La$_{2}$Pd$_{2}$PBiO$_{2}$ [P4mm] / PBEsol / atomic volume 19.1 A^3/atom
SrCdSn [P6$_{3}$mc] / r²SCAN+rVV10+SOC / atomic volume 28.6 A^3/atom
Rb$_{2}$MgCl$_{4}$ [I4/mmm] / r2SCAN / atomic volume 28.9 A^3/atom
TiMo3Si2 [Fmm2] / vdW-DF3-opt1 / atomic volume 14.5 A^3/atom
Ta$_{4}$Cr [R$\bar{3}$m] / HSE03 / atomic volume 16.8 A^3/atom
SrPdP [P$\bar{6}$m2] / PBEsol / atomic volume 21.4 A^3/atom
ZrTi$_{2}$Te$_{6}$ [P$\bar{3}$1m] / LDA / atomic volume 26.3 A^3/atom
bismuth selenide bromide [P6$_{3}$mc] / SCAN+rVV10 / atomic volume 31.6 A^3/atom
Sc2Co3Ir3B4 [Cmmm] / GAM / atomic volume 11.5 A^3/atom
Hf$_{2}$PdAg$_{3}$ [P4mm] / PBEsol / atomic volume 17.6 A^3/atom
ordered Ga$_{0.75}$Al$_{0.25}$N [R3m] / optPBE-vdW / atomic volume 11.6 A^3/atom
Ga$_{3}$AlPAs$_{3}$ [Pmm2], -1.5% strain applied along the [010] axis / PBEsol+D3 / atomic volume 22.0 A^3/atom
RbAg$_{3}$Te$_{2}$ [P$\bar{3}$m1], biaxial ε$_{∥}$ = +0.8%, (0001) plane / r²SCAN+D4 / atomic volume 35.3 A^3/atom [lab value: unstrained RbAg3Te2 (C2/m): volume = 28.47 Å³/atom (diffraction)]
NiAs-type SnCu, biaxial ε$_{∥}$ = +2.4%, (10$\bar{1}$0) plane / TM / atomic volume 18.4 A^3/atom [lab value: unstrained SnCu (P63/mmc): volume = 19.33 Å³/atom (diffraction)]
Nb$_{3}$Al$_{5}$ [Pmmm] / MACE-MPA-0 (machine-learned potential) / atomic volume 16.4 A^3/atom
CuAgGaAlO$_{4}$ [I$\bar{4}$] / HSE12 / atomic volume 12.3 A^3/atom
K$_{3}$Cu$_{3}$As$_{2}$ [R$\bar{3}$m] / LDA / atomic volume 22.4 A^3/atom
Ba$_{3}$SrZn$_{2}$Bi$_{2}$Sb$_{2}$ [Pm] / r2SCAN / atomic volume 36.4 A^3/atom
elemental gallium [R$\bar{3}$m] / PBEsol / atomic volume 21.5 A^3/atom [lab value: Ga (Cmcm): volume = 18.63 Å³/atom (220 K, diffraction)]
Hf$_{3}$Cu$_{2}$ [I4/mmm], under 4 GPa / MACE-MPA-0 (machine-learned potential) / atomic volume 17.5 A^3/atom
BeCdSn$_{2}$Bi$_{4}$ [I$\bar{4}$] / SG4 / atomic volume 33.6 A^3/atom
Hg$_{2}$GeSiAs$_{4}$ [I$\bar{4}$], -2% strain applied along the [001] axis / PBEsol+D3 / atomic volume 23.8 A^3/atom
Rb2KTcO4 [I-4] / LDA / atomic volume 18.5 A^3/atom
PtAuCuZn [Pmmm] / rev-vdW-DF2 / atomic volume 14.5 A^3/atom